First-principles data

* SnPtSSe$_{3}$ (No. 156), bromine incorporated on the sulfur sublattice, 1 in 4: r²SCAN+D3(BJ) DOS near E$_{F}$ (about ±0.4 eV) 0.154 states/eV per atom
* LaCu$_{2}$Si$_{2}$ (No. 139), (100) face, 4.1 Å film: DFT (r2SCAN) DOS near E$_{F}$ (about ±0.2 eV) 0.363 states/eV per atom
* FeSi-type osmium monosilicide, (001) face, 7.2 Å film: vdW-DF2 (remark: doubtful: it includes the strain energy of another functional's geometry) surface energy σ 1.98 J/m²
* AlRhCo$_{2}$ (No. 47), (110) face, 8.4 Å film: DFT (LDA) magnetic moment 0.75 Bohr magnetons per atom
* Sr3InN3 (P63/m): DFT-PBEsol cell volume per atom 20.0 Å³/atom
* Li$_{4}$Al$_{3}$GaO$_{8}$ (No. 5): MACE-MPA-0 (machine-learned potential) B$_{0}$ 90 GPa
* niobium carbide (NbC) (No. 216), (110) face, 5.1 Å film: DFT (r2SCAN) DOS near E$_{F}$ (about ±0.2 eV) 0.579 states/eV per atom
* Pd, (110) film, about 8 Å thick: optB88-vdW DOS near E$_{F}$ (about ±0.2 eV) 2.414 states/eV per atom
* HfZrAs$_{3}$Se (No. 35), phosphorus incorporated on the arsenic sublattice (5-fold site), under +3% of biaxial strain in the (110) plane (on the ordered crystal's own axes), 1 in 12: DFT (LDA) length of lattice vector a 5.185 angstrom, b-axis length 5.436 angstrom, c 8.144 angstrom, mean dopant–neighbour distance over the 5 closest atoms 2.801 angstrom, change in average atomic volume -0.304 %
* rock-salt ZrN (Fm-3m): DFT (LDA) DOS near E$_{F}$ (about ±0.2 eV) 0.337 states/eV per atom, Fermi-surface average of v$_{F}$ 10.11 10⁵ m/s
* FeB-type hafnium monosilicide, (100) face, 10.3 Å film: r²SCAN+rVV10 DOS near E$_{F}$ (about ±0.2 eV) 0.457 states/eV per atom
* hübnerite (manganese tungstate): DFT-PBE largest single-site spin moment (m$_{max}$) 4.377 μB [experiment: ordered moment 4.5 μB (wolframite, monoclinic P2/c, for Mn, 9 K, neutron diffraction)]